Computed values

HSE06+D3 run on W4Mo3Se24S14 (P3) finished: net spin moment = 0.00 μB per atom
DFT (r2SCAN) run on cubic Tm3Ni6Ge2 (Im-3m, cubic) finished: D_calc = 10.10 g/cm3, signed distance to the hull of all other phases (positive above) = 22 meV atom⁻¹, density of states at the Fermi level = 0.28 per eV per atom
hybrid DFT (HSE06) run on trigonal Hf2ZrO6 (P-31m, trigonal) finished: calculated band-gap energy = 5.12 eV
DFT (r2SCAN) run on K2CdO2 (Pbcn) finished: D_calc = 3.88 g/cm3, signed distance to the hull of all other phases (positive above) = -22 meV atom⁻¹, atomization energy per atom = 2.99 eV atom⁻¹
the study of doping limits (r²SCAN, against HSE06's band edges) run on monoclinic Mg7Cu8CdP8 (Pm, monoclinic) finished: p-type pinning level E_pin − E_VBM = -0.61 eV
DFT (r2SCAN) run on rhombohedral Ti3Mo2Tc2 (R-3m, rhombohedral) finished: V/N = 15.2 Å3/atom
r²SCAN+rVV10 run on RbInAsTe (Cmcm) finished: E_form = -0.62 eV atom⁻¹
DFT (r2SCAN) run on tetragonal Y3Si6N10F (P4bm, tetragonal), no spin finished: calculated band-gap energy = 2.18 eV
DFT (r2SCAN) run on orthorhombic CuBS2 (Pca2_1, orthorhombic) finished: calculated band-gap energy = 2.22 eV [lab value: CuBS2 (I-42d): band gap 3.61 eV (powder, UV-Vis diffuse reflectance)]
r²SCAN+rVV10 run on tetragonal TeO2 (P4_12_12, tetragonal) finished: D_calc = 5.29 g/cm3, atomization energy per atom = 3.75 eV atom⁻¹ [lab value: TeO2 (paratellurite, P41212): density 6.043 g/cm³ (from unit cell)]
DFT (r2SCAN) run on monoclinic Cd9In14GeS32 (C2/m, monoclinic) finished: net spin moment = 0.00 μB per atom
r²SCAN+U run on cubic Sr2CrGeO6 (Fm-3m, cubic) finished: E_form = -2.57 eV atom⁻¹
DFT (r2SCAN) run on ScP2O2N3 (P21/c) finished: D_calc = 3.54 g/cm3, signed distance to the hull of all other phases (positive above) = -12 meV atom⁻¹, atomization energy per atom = 5.62 eV atom⁻¹
DFT (r2SCAN) run on tetragonal LaPdSe (P4/nmm, tetragonal) finished: net spin moment = 0.00 μB per atom
DFT-LDA run on Tl3VO4 (I-43m) finished: E_form = -1.61 eV atom⁻¹
DFT (PBEsol) run on monoclinic V3O(010) surface (C2/m, monoclinic) finished: E_surf = 2.38 J/m²
DFT (r2SCAN) run on β-TaON (P2_1/c, monoclinic) finished: D_calc = 10.95 g/cm3, signed distance to the hull of all other phases (positive above) = -53 meV atom⁻¹, atomization energy per atom = 7.37 eV atom⁻¹
r²SCAN+rVV10 run on MgHf2N3F (R-3m) finished: E_form = -2.19 eV atom⁻¹
DFT (r2SCAN) run on cubic SrTiO3 finished: clamped-ion permittivity ε_∞ computed with the r2SCAN functional = 5.64 [lab value: electronic permittivity 6.2 (square of refractive index)]
DFT (r2SCAN) run on pure-silica chabazite (SiO2) (R-3m) finished: B_0 = 67 GPa [lab value: SiO2 (amorphous, fused quartz): bulk modulus 36.5 GPa]
hybrid DFT (HSE06) run on orthorhombic ZnAl2As2Te (C222_1, orthorhombic) finished: calculated band-gap energy = 2.29 eV
PBEsol ΔSCF, scaled to measurement run on monoclinic KYSiS4 (P2_1, monoclinic) finished: predicted lowest Ce³⁺ 4f → 5d excitation energy = 2.90 eV
r²SCAN+U run on monoclinic SrLaNiTaO6(11-2) surface (Pc, monoclinic) finished: E_surf = 1.36 J/m²
r²SCAN+U run on monoclinic Ti24Ta2O53 (C2, monoclinic) finished: net spin moment = 0.00 μB per atom